{"compound": "HgInBr (mercury indium bromide)", "space_group": "F-43m", "method": "DFT-LDA", "volume [Å³ per atom]": 31}
{"compound": "NaAlPH", "space_group": "P6_3mc", "method": "HSE06 hybrid DFT", "computed smallest direct gap [eV]": 3.819}
{"compound": "HfAuCu4", "space_group": "F-43m", "system": "-1% biaxial strain in the (001) plane", "method": "PET-OMat-S (machine-learned potential)", "energy relative to the unstrained cell [meV/atom]": 2.239, "mean in-plane stress, positive in tension [GPa]": -2.648}
{"compound": "CsRbHfBr6 (cesium rubidium hafnium bromide)", "space_group": "I-4", "method": "DFT (PBEsol)", "remark": "doubtful", "mean electron effective mass [electron masses]": 1.35}
{"compound": "ordered Ba0.5Ca0.5S", "space_group": "R-3m", "method": "PET-MAD-S 1.6 (machine-learned potential)", "volume [Å³ per atom]": 28}
{"compound": "TaIrPtNi", "space_group": "Pmmm", "method": "MACE-MPA-0 (machine-learned potential)", "formation energy [eV per atom]": -0.6}
{"compound": "SrSc2HfO6 (strontium scandium hafnium oxide)", "space_group": "R3", "method": "BLYP", "remark": "doubtful: it includes the strain energy of another functional's geometry", "formation energy [eV per atom]": -3.5}
{"compound": "BaSrCa2P2O", "space_group": "I4mm", "method": "HISS", "remark": "without LO-TO splitting", "highest zone-center phonon frequency [cm⁻¹]": 398}
{"compound": "CuAgAl2O4 (copper silver aluminum oxide)", "space_group": "I-4", "method": "r²SCAN+D3(BJ)-ATM", "volume [Å³ per atom]": 12}
{"compound": "ordered Zr0.5Ti0.5N", "space_group": "Pmmn", "method": "PET-MAD-S 1.6 (machine-learned potential)", "volume [Å³ per atom]": 11}
{"compound": "YIn5Bi2O14 (yttrium indium bismuth oxide)", "space_group": "C2/m", "method": "r2SCAN meta-GGA", "mean distance from Y to its 7 nearest neighbours [Å]": 2.442, "mean distance from In to its 7 nearest neighbours [Å]": 2.291}
{"compound": "MnTeF", "space_group": "P3m1", "system": "lattice parameters set to MnSeF values", "method": "r²SCAN+rVV10", "mean distance to the nearest neighbour [Å]": 2.326, "mean distance from the Te site to its 3 nearest neighbours [Å]": 2.755}
{"compound": "Y2ScInO (yttrium scandium indium oxide)", "space_group": "P4/mmm", "method": "DFT (PBEsol)", "density of states within about 0.2 eV of the Fermi level [states/eV per atom]": 0.666, "shear modulus (Hill average) [GPa]": 55.80, "Young's modulus (Hill average) [GPa]": 139.8, "elastic constant C11 [GPa]": 172.5, "elastic constant C12 [GPa]": 33.67, "elastic constant C13 [GPa]": 67.16}
{"compound": "Mg4Au3Ga", "space_group": "P4/mmm", "method": "HSE06 hybrid DFT", "remark": "without LO-TO splitting", "highest zone-center phonon frequency [cm⁻¹]": 263}
{"compound": "MgMoTeO6", "space_group": "P312", "method": "HSEsol", "remark": "doubtful", "mean electron effective mass [electron masses]": 1.51}
{"compound": "Pb3MgS4 (lead magnesium sulfide)", "space_group": "Amm2", "method": "DFT (PBEsol)", "volume [Å³ per atom]": 24}
{"compound": "chalcopyrite AgAlTe2", "method": "HSE06 hybrid DFT", "computed band gap [eV]": 2.1, "experiment": "band gap 2.3 eV"}
{"compound": "Sn2Pb2S2TeSe", "space_group": "Pm", "system": "+2.4% uniaxial strain along [100]", "method": "DFT-LDA", "energy relative to the unstrained cell [meV/atom]": 1.235, "uniaxial stress, positive in tension [GPa]": 0.618}
{"compound": "intermetallic Zr5Zn", "space_group": "P4/mmm", "method": "HISS", "computed band gap [eV]": 0.0}
{"compound": "Sc2InS", "space_group": "R3m", "method": "DFT (PBEsol)", "volume [Å³ per atom]": 20}
{"compound": "Sr4SnTe5 (strontium tin telluride)", "space_group": "I4/mmm", "method": "PET-OMat-S (machine-learned potential)", "volume [Å³ per atom]": 37}
{"compound": "Sc5InN6 (scandium indium nitride)", "space_group": "P2/m", "method": "optPBE-vdW", "hole mass (harmonic mean over directions) [m_e]": 0.451}
{"compound": "AgCuGa2O4 (silver copper gallium oxide)", "space_group": "P-6m2", "system": "at a pressure of 1.5 GPa", "method": "HSE06 hybrid DFT", "lattice constant a [Å]": 2.978, "lattice constant c [Å]": 11.88, "density [g/cm³]": 6.825, "mean distance to the nearest neighbour [Å]": 1.949, "shortest distance from O to its first shell of neighbours [Å]": 1.849, "longest distance from O to its first shell of neighbours [Å]": 2.090}
{"compound": "Pb2Zn2SSe3", "space_group": "R3m", "method": "DFT (PBEsol)", "remark": "without LO-TO splitting", "highest zone-center phonon frequency [cm⁻¹]": 247}